Calculated properties

[GW (G0W0 from PBE)] HgZn3S4 [P-4m2], +2.4% biaxial strain in the (001) plane: calculated band gap = 1.99 eV
[HSE] LaGaIn2O6 [R3, #146]: calculated band gap = 3.32 eV
[HSE06@PBE] GaBS2 [P-6m2], +1.2% biaxial strain in the (0001) plane: calculated band gap = 2.19 eV
[PBE0@PBE] MgPbO2, nanosheet, under an in-plane biaxial strain of +3%: calculated band gap = 4.33 eV
[r²SCAN+rVV10] 3R-WSe2, at 3 GPa: calculated band gap = 0.83 eV; vs experiment: WSe2 (layered bulk crystal, P63/mmc) at ambient pressure: band gap = 1.32 eV (scanning tunnelling spectroscopy)
[r²SCAN+rVV10] TaTi3Si4 [Pm, #6]: calculated band gap = 0.00 eV
[HSE03] Hg3S2Te [I-4m2, #119]: calculated band gap = 0.00 eV
[GGA-PBEsol] WNbAl10 [P312]: calculated band gap = 0.00 eV
[GGA-PBE] WTiS2Se2 [P3m1, #156]: calculated band gap = 0.00 eV
[LDA (VWN)] NaAgSe [P4/nmm, #129] (remark: doubtful: the gap is so narrow that the bands may be crossed or inverted): calculated band gap = 0.07 eV
[HSE] ZrGeC2 [P63mc, #186], at 6 GPa: calculated band gap = 1.74 eV
[LDA] Fe2NiB3 [Cmcm, #63], -4.5% (001) biaxial strain: calculated band gap = 0.00 eV